Simulation summary

When Bi1 Ge2 In1 P4 (space group No. 82) is calculated with PET-OMat-S (machine-learned potential), the volume is 24.7 Å³/atom. We ran MACE-MPA-0 (machine-learned potential) on SiO2 (space group C2) and found that its volume is 17.5 Å³/atom. Experimentally, SiO2 (P3221) has a volume of 13.03 Å³/atom (diffraction). We ran PBE on Mo1 Si2 Ta1 (space group No. 25) (at 2.5 GPa) and found that its volume is 14.9 Å³/atom. We ran r2SCAN on ThSbTe (space group P4/nmm) (remark: without LO-TO splitting) and found that its top optical phonon is 148 cm-1. When Pb2ZrSnO6 (space group Amm2) is calculated with PBEsol, the volume is 14.1 Å³/atom. We ran vdW-DF-cx on Hf2TaNb2C5 (space group C2/m) (+2.25% shear strain between [100] and [010]) and found that its density of states within about 0.2 eV of the Fermi level is 0.316 states/eV per atom. We ran PBE+D3(BJ) on demicheleite-(Cl) (BiSCl) (space group No. 62) (+3% (001) biaxial strain, out-of-plane dimension fixed) and found that its lowest optical phonon at the zone centre (negative if imaginary) is 15.52 cm⁻¹, its mean electronic relative permittivity is 7.054 and its long-wavelength refractive index (mean over directions) is 2.656. When NaBiS2 (space group P4/mmm) is calculated with r2SCAN, the volume is 22.8 Å³/atom. When antifluorite Mg$_2$Pb is calculated with HSE06, the calculated smallest direct gap is 0.705 eV. When Au2 Gd1 (space group No. 191) (at 3 GPa) is calculated with MACE-MPA-0 (machine-learned potential), the volume is 21.8 Å³/atom. When Al3 Fe1 La2 (space group No. 166) is calculated with PET-OMat-S (machine-learned potential), the shear modulus (Hill average) is 38.58 GPa, the Young's modulus (Hill average) is 98.03 GPa, the elastic constant C11 is 119.3 GPa, the elastic constant C12 is 45.41 GPa, the elastic constant C13 is 47.67 GPa and the elastic constant C33 is 120.8 GPa. We ran PET-OMat-S (machine-learned potential) on Al6 Nb1 W1 (space group No. 123) (at 12 GPa) and found that its lowest optical phonon at the zone centre (negative if imaginary) is 129.8 cm⁻¹. When Ge2 O5 Sc2 (space group No. 164) is calculated with PBEsol, the calculated band gap is 0.92 eV. When InPbSe (space group R-3m) (on the lattice of InPbTe) is calculated with LDA, the calculated band gap is 0.00 eV. When O8 V1 W3 (space group No. 12) is calculated with LDA (remark: doubtful: it includes the strain energy of another functional's geometry), the energy of formation is -2.38 eV/atom. We ran PBEsol on BaSc2ZrO6 (space group P4/mmm) and found that its mean electron mass is 0.75 m_e.